Calculated properties

Cs2MnPdCl6 in No. 123 | r2SCAN+U+rVV10 | mean atomic volume: 25.6 Å³ per atom
AlSb2S4Br in No. 12 | r2SCAN+D4 | mean atomic volume: 23.2 Å³ per atom
KRu2Ge2 in No. 70 | r2SCAN | mean atomic volume: 21.1 Å³ per atom
NiBeSi in No. 216 | PBE | mean atomic volume: 12.0 Å³ per atom
LiAlSi2N4 in No. 7 | r2SCAN | mean atomic volume: 9.7 Å³ per atom
BeGaAsTe in No. 31 | r2SCAN | mean atomic volume: 22.7 Å³ per atom
Li2SrGeS4 in I-42m | r2SCAN | mean atomic volume: 21.1 Å³ per atom [experimental value: volume = 20.73 Å³/atom (293 K, diffraction)]
CeU2O6 in No. 164 | r2SCAN+U | mean atomic volume: 13.6 Å³ per atom
KInGeTe4 in No. 82 | r2SCAN+rVV10 | mean atomic volume: 36.8 Å³ per atom
Lu4V3TcO14 in R-3m | r2SCAN+U | mean atomic volume: 11.2 Å³ per atom
BaRh3Pb2 in No. 191 | r2SCAN | mean atomic volume: 22.2 Å³ per atom
MgAl2O3(TeO3) in No. 148 | r2SCAN+rVV10 | mean atomic volume: 11.3 Å³ per atom
TaNbReB in Amm2 | r2SCAN | mean atomic volume: 13.8 Å³ per atom
tungsten carbide (WC) in No. 194 | r2SCAN | mean atomic volume: 10.2 Å³ per atom [experimental value: WC (P-6m2): volume = 10.38 Å³/atom (diffraction)]
Na4FeO3 in No. 9 | r2SCAN | mean atomic volume: 14.8 Å³ per atom [experimental value: volume = 14.99 Å³/atom (diffraction)]
CsCl-type LaMg | PBE | mean atomic volume: 31.2 Å³ per atom [experimental value: volume = 31.29 Å³/atom (diffraction)]
LiLaAs in P63/mmc | PBE | mean atomic volume: 22.4 Å³ per atom
SrRh2Ge2 in I4/mmm | r2SCAN | mean atomic volume: 19.1 Å³ per atom
Lu2Sn3Ge in I41md | r2SCAN | mean atomic volume: 23.7 Å³ per atom
Rb2Mn3Te4 in No. 72 | r2SCAN+rVV10 | mean atomic volume: 32.8 Å³ per atom
NbRhSi in No. 62 | PBEsol | mean atomic volume: 14.4 Å³ per atom [experimental value: volume = 14.48 Å³/atom (diffraction)]
rhombohedral cesium lead fluoride | PBE | mean atomic volume: 23.3 Å³ per atom [experimental value: volume = 21.84 Å³/atom (diffraction)]
KTl3CrF5 in No. 155 | r2SCAN+U | mean atomic volume: 23.7 Å³ per atom
V4C3 in No. 15 | r2SCAN | mean atomic volume: 10.0 Å³ per atom
cadmium pyroborate (Cd2B2O5) in No. 2 | HSE06 | mean atomic volume: 11.8 Å³ per atom [experimental value: volume = 11.68 Å³/atom (293 K, diffraction)]
YPtPb in No. 189 | PBE | mean atomic volume: 23.1 Å³ per atom
Mn2Rh5CuSb2 in No. 160 | r2SCAN | mean atomic volume: 14.9 Å³ per atom
ZrFeCo in No. 74 | r2SCAN | mean atomic volume: 14.4 Å³ per atom
K5BiO5 in No. 12 | r2SCAN | mean atomic volume: 18.8 Å³ per atom
Lu2Co15Zn2 in R-3m | r2SCAN | mean atomic volume: 12.6 Å³ per atom
KFeN2 in No. 15 | r2SCAN | mean atomic volume: 16.7 Å³ per atom
Er2NiSb2 in No. 160 | r2SCAN | mean atomic volume: 23.9 Å³ per atom